## IMnO$_{2}$Sb [P2$_{1}$/m]
HSE06 results
remark: not the ground state
net magnetic moment μ: 1.00 μB/atom

## MnSe$_{4}$Zn$_{3}$ [P-42m]
r2SCAN+rVV10 results
net magnetic moment μ: 0.00 μB/atom

## CoMnNiPt [Pmmm], (001) biaxial strain, ε = -1.5%
WC results
net magnetic moment μ: 1.33 μB/atom

## AlF$_{5}$Mn [Immm]
r²SCAN results
net magnetic moment μ: 0.71 μB/atom

## SnMo3Se8 [R-3]
r²SCAN results
net magnetic moment μ: 0.38 μB/atom

## K2BiRuO6 [Fm-3m]
TM results
net magnetic moment μ: 0.12 μB/atom

## manganese aluminum (MnAl) [P4/mmm], at 5 GPa
PBEsol+SOC results
net magnetic moment μ: 0.90 μB/atom

## CoNi$_{3}$ [C2/m]
HSE06 results
remark: doubtful: the cell isn't fully relaxed
net magnetic moment μ: 1.18 μB/atom
lab value: Co0.25Ni0.75 (alloy, Fm-3m): saturation moment per atom 0.89 μB

## Ba$_{2}$O$_{9}$V$_{3}$ [P2$_{1}$]
HSE06 results
net magnetic moment μ: 0.07 μB/atom

## Au$_{4}$Mn [I4/m]
r2SCAN+rVV10 results
net magnetic moment μ: 0.87 μB/atom
lab value: saturation moment per atom 0.83 μB (Ni4Mo type, extrapolated to 0 K)

## TiAgNiAl [F-43m], on the lattice of TiRhNiAl
BEEF-vdW results
net magnetic moment μ: 0.00 μB/atom

## Ag$_{2}$Br$_{4}$Co [I-42m]
HSE06 results
net magnetic moment μ: 0.43 μB/atom

## GdNSn [P4/nmm]
WC results
net magnetic moment μ: 2.19 μB/atom

## C$_{5}$TiW$_{4}$ [P-6m2]
r2SCAN+SOC results
net magnetic moment μ: 0.06 μB/atom

## IrMnNiSn [Pmmm]
LDA results
net magnetic moment μ: 0.97 μB/atom

## CrMo2Fe6Si3 [Immm]
vdW-DF-cx results
net magnetic moment μ: 0.46 μB/atom

## ilmenite NiTiO3 [R-3], +4.5% uniaxial strain along [1-100]
r2SCAN0 results
remark: not the ground state
net magnetic moment μ: 0.40 μB/atom
lab value: unstrained NiTiO3 (R-3): saturation moment per atom 0.446 μB (in a saturating field, 1.5 K, pulsed-field magnetisation)

## MnIr8 [I4/mmm]
r²SCAN results
net magnetic moment μ: 0.14 μB/atom

## GaMn$_{2}$W [Fm-3m]
OFR2 results
net magnetic moment μ: 0.24 μB/atom

## Al$_{2}$CoFeMn$_{2}$ [I4/mmm]
WC results
net magnetic moment μ: 1.36 μB/atom

## Cl$_{4}$Fr$_{2}$I$_{2}$Mn [I4/mmm]
PBEsol+U results
net magnetic moment μ: 0.33 μB/atom

## CuBi2F8 [C2/m]
BLYP+U results
net magnetic moment μ: 0.09 μB/atom

## GdOSe$_{2}$Te [P4/nmm]
PBEsol+U results
net magnetic moment μ: 1.40 μB/atom

## vanadium(III) oxychloride (VOCl) [Pmmn]
LDA results
net magnetic moment μ: 0.67 μB/atom